Simulation summary

triclinic Br22 C10 [P-1] | HSE06+D3(BJ) (remark: doubtful: the cells may differ in a second way, such as a distortion that only some of them made, so their differences needn't come from the stated change) | calculated band gap: 0.00 eV
cubic barium titanium oxide, under 4 GPa | B3LYP | calculated band gap: 3.60 eV [experiment: BaTiO3 (Pm-3m) at ambient pressure: band gap 3.41 eV (thermal gap from high-temperature equilibrium conductivity (above 600 C), conductivity minimum vs PO2)]
L12 Pt3Ge [Pm-3m] | r2SCAN | calculated band gap: 0.00 eV
triclinic Br1 Cu2 Ga4 I1 S6 [P1], under 3 GPa | HSE06 | calculated band gap: 2.35 eV
Cu4Zn2SiGeSe6Te2 [Pm], +3.6% shear strain between [010] and [100] | r2SCAN (remark: doubtful: the gap is so narrow that the bands may be crossed or inverted) | calculated band gap: 0.13 eV
trigonal intermetallic Fe3Ir2Ni5 [P3m1], +1.5% uniaxial strain parallel to [0001] | r2SCAN | calculated band gap: 0.00 eV
rhombohedral Hg4 Mg3 S1 Te6 [R3m] | PBEsol+D3(BJ) | calculated band gap: 0.44 eV
rhombohedral C2 Li1 Ni1 O6 [R-3] | HSEsol (remark: doubtful: the run may have ended in a false, metastable or unconverged electronic or spin state) | calculated band gap: 0.00 eV
trigonal palladium thallium fluoride PdTl2F6 [P-3m1] | BEEF-vdW | calculated band gap: 1.78 eV
monoclinic sodium mercury selenide NaHgSe [C2/m] | r2SCAN | calculated band gap: 1.53 eV
rhombohedral Al4 As4 B3 P3 [R3m], -0.75% uniaxial strain parallel to [0001] | PBEsol | calculated band gap: 0.36 eV
hexagonal intermetallic HfZrCu2Ga2 [P-6m2], -1% uniaxial strain parallel to [0001] | HSE06 | calculated band gap: 0.00 eV
hexagonal intermetallic Ti2Sn [P6_3/mmc] | MS1 | calculated band gap: 0.00 eV
K2AcBiTe4 [P2/m] | B3LYP | calculated band gap: 2.44 eV
Ta4CoAl3 [Cm] | HSE06 | calculated band gap: 0.00 eV
tetragonal CHN, under 4 GPa | PBEsol+D3(BJ) | calculated band gap: 6.09 eV
monoclinic Cd1 F4 H2 [C2/m], under 7.5 GPa | HSE06 | calculated band gap: 7.12 eV
tetragonal sodium nickel oxide Na3NiO2 [P4_2/mnm] | HSE06 | calculated band gap: 2.82 eV
monoclinic As1 Ga1 P3 Sb3 [Pm] | HSE06 | calculated band gap: 0.00 eV
orthorhombic vanadium disulfide (VS2) [Fmm2] | LDA | calculated band gap: 0.00 eV
hexagonal ordered TiSe1.5Te0.5 [P-6m2] | SCAN+rVV10 | calculated band gap: 0.00 eV
orthorhombic indium gold bismuth antimonide In2Au4BiSb [Amm2], uniaxial strain ∥ [010]: +1.6%, transverse dimensions constant | PBEsol | calculated band gap: 0.00 eV
orthorhombic CH3Cl [Cmc2_1], under 3 GPa | HSE06+D3 | calculated band gap: 7.37 eV
rhombohedral Bi3 S2 Sb1 Te4 [R3m], under biaxial strain of -1.2% in the (0001) plane | HSE06+D3 | calculated band gap: 1.15 eV
monoclinic S5 Se5 Sn3 Ti2 [Cm], under biaxial strain of +4.5% in the (001) plane | LDA | calculated band gap: 0.00 eV
monoclinic intermetallic MnCoPd2Ni2 [P2/m] | HISS (remark: doubtful: the cell isn't fully relaxed) | calculated band gap: 0.00 eV
tetragonal intermetallic Sc5Rh4Cu [P4/mmm] | SG4 | calculated band gap: 0.00 eV
monoclinic hafnium zirconium tin sulfide HfZrSn2S8 [P2/m], [100], [010] shear strain component = +6.75% | PBEsol0 | calculated band gap: 1.57 eV
α-silicon nitride | DD-r²SCANH | calculated band gap: 7.19 eV [experiment: optical gap 5.6 eV (powder, diffuse reflectance edge)]
D019 Ni3In, under 16 GPa | HSE12s | calculated band gap: 0.00 eV [experiment: Ni3In (P63/mmc) at ambient pressure: band gap 0 eV (a metal, no gap)]
Mg4Co [Ibam] | r2SCAN | calculated band gap: 0.00 eV
tetragonal intermetallic Ca3YPt4 [I4/mmm], uniaxial strain ∥ [001]: +1.5%, transverse dimensions constant | HSE06 | calculated band gap: 0.00 eV